Simulation summary

| Crystal | Space group | System | Method | V/N [Å^3/atom] | experiment |
|---|---|---|---|---|---|
| hexagonal Na2AgAuTe2 | P-6m2 | - | r²SCAN | 26.6 | - |
| cubic W2ZnO4 | Fd-3m | -2.25% biaxial strain in the (111) plane | HSE06 | 10.9 | - |
| hexagonal Ba2ZnCuP2 | P-6m2 | - | vdW-DF-cx | 23.3 | - |
| rhombohedral ordered Si0.375Ge0.625 | R3m | - | vdW-DF-C09 | 22.3 | - |
| AgCo7 | P4/mmm | - | r2SCAN+rVV10 | 11.6 | - |
| hexagonal KIrS2 | P6_3/mmc | - | r²SCAN | 20.1 | - |
| orthorhombic Y3GaSe2 | Immm | +1% biaxial strain in the (001) plane | r²SCAN | 25.0 | - |
| TiV2TaC4 | R3m | - | PBEsol | 9.6 | - |
| D019 Ni3Sn | - | +1.2% uniaxial strain along [1-100] | HSEsol+SOC | 12.2 | unstrained Ni3Sn (P63/mmc): volume 12.89 Å³/atom (diffraction) |
| monoclinic Ag2PbO2 (silver plumbite) | C2/c | - | PET-OMat-S (machine-learned potential) | 18.5 | volume 17.30 Å³/atom (diffraction) |
| tetragonal HfCo2Ag | P4/mmm | - | r²SCAN | 14.1 | - |
| monoclinic ordered Sr0.5Ca0.5ScPO | Pm | - | r²SCAN | 22.6 | - |